First-principles data

Crystal, Symmetry, experiment, Method, Remark, Formation energy [eV per atom]
tetragonal antiperovskite ClHLi2O, -, -, RPA@r²SCAN, -, -1.84
YPdAlSi2, I-4m2, -, SevenNet-0 (machine-learned potential), -, -0.72
Nb3S5Se, "R3, no. 146", -, optPBE-vdW, -, -1.12
CaScCu2Si2, P-3m1, -, DFT (LDA), -, -0.60
CdMg3O4, "Cmmm, no. 65", -, DFT (r2SCAN), -, -2.51
Cl6SnZr, "R-3, no. 148", -, DFT (LDA), doubtful: it includes the strain energy of another functional's geometry, -1.69
Y2ZnGe3, P-6m2, -, hybrid DFT (HSE06), doubtful: it includes the strain energy of another functional's geometry, -0.66
C2Nb2Zr, "R-3m, no. 166", -, DFT (PBEsol), -, -0.71
BaCaSr4, "P4/mmm, no. 123", -, DFT (PBEsol), -, 0.01
AsBr5CsRb, "Imm2, no. 44", -, PET-OMat-S (machine-learned potential), -, -1.29
Au3Zn2Al, Cmmm, -, hybrid DFT (HSE06), -, -0.29
AgAuMg2, "Fm-3m, no. 225", -, MACE-MPA-0 (machine-learned potential), -, -0.44
BaF4Ge, "Amm2, no. 38", -, hybrid DFT (HSE06), doubtful: it includes the strain energy of another functional's geometry, -3.04
C2LiSe2, "C2/m, no. 12", -, DFT (r2SCAN), -, 0.03
Pb2CdS2Se, Cm, -, DFT (PBEsol), -, -0.52
Ba2CaNb2O9Sr, "P-3m1, no. 164", -, DFT (r2SCAN), -, -3.11
CaNb2O6, "C2/m, no. 12", "CaNb2O6 (Pbcn): formation enthalpy = -2664 kJ/mol (powder, 298.15 K)", DFT (PBEsol), -, -2.97
O4VY, "I4_1/amd, no. 141", -, SOGGA, -, -3.06
LaSe3Y, "Fdd2, no. 43", -, SOGGA11, -, -2.01
KNS3, "R3m, no. 160", -, PET-MAD-S 1.6 (machine-learned potential), -, -0.09
CHfN3Ta3, "Pm-3m, no. 221", -, DFT (PBEsol), -, -1.18
AuTa2Zn, "Cmm2, no. 35", -, hybrid DFT (HSE06), doubtful: it includes the strain energy of another functional's geometry, -0.09
AlAuLiSc, "F-43m, no. 216", -, DFT (PBEsol), -, -0.69
CTaTi, "I4_1md, no. 109", -, SevenNet-l3i5 (machine-learned potential), -, -0.64